## BaAl2HfO6 (R32), at 12 GPa
DFT-PBE results
hole effective mass (harmonic mean over directions): 1.047 m0

## Zn2PBr (R3m), +3.38% shear strain between [11-20] and [1-100]
vdW-DF-cx results
strain energy: 2.308 meV per atom
stress in shear: 0.900 GPa

## Ca2InGe (Fmmm), on the lattice of Ca2CdGe
vdW-DF-cx results
calculated band gap: 0.00 eV

## brannerite-type ZnV2O6, external pressure of 6 GPa
MACE-MPA-0 (machine-learned potential) results
cell volume per atom: 10.9 Å³ per atom
experimental value: ZnV2O6 (C2) at ambient pressure: volume = 11.07 Å³/atom (diffraction)

## ordered Ge0.5Sn0.5O2 (Cmmm, #65)
DFT (LDA) results
enthalpy of formation: -1.88 eV per atom

## Bi3AsSe6, sheet
DFT-PBE results
lattice parameter along the a axis: 4.082 Å
b: 7.133 Å
average nearest-neighbour interatomic distance: 2.788 Å
distance between the outermost atomic planes: 7.003 Å
minimum first-shell coordination distance d_min of As: 2.495 Å
longest As–neighbour distance in the first coordination sphere: 3.175 Å

## hexagonal perovskite RbNiCl3, under uniaxial strain of -1% in the [0001] direction
DFT-PBEsol results
net magnetization: 0.40 μB per atom

## ordered Ga0.5Al0.5N (P3m1, #156), ordered P3m1 structure with 17% unlike-atom pairs
DFT-PBEsol results
ΔE relative to the P3m1 ordered structure (33% unlike pairs): -1.078 meV per atom

## BaHfPt2 (Amm2)
DFT (LDA) results
cell volume per atom: 24.5 Å³ per atom

## HfPbGeSiO8 (P2, #3)
DFT-PBEsol results
mass density: 7.989 g/cc
average nearest-neighbour interatomic distance: 1.887 Å
lattice parameter along the a axis: 4.527 Å
b: 5.603 Å
c-axis length: 5.036 Å
conventional-cell β: 91.05 deg

## Ca3SbN (Pm-3m)
DFT-PBEsol results
lowest zone-centre optic mode frequency (negative when imaginary): 108.2 1/cm

## RbLuO2 (R-3m, #166)
DFT-PBE results
CBM effective mass: 0.36 m0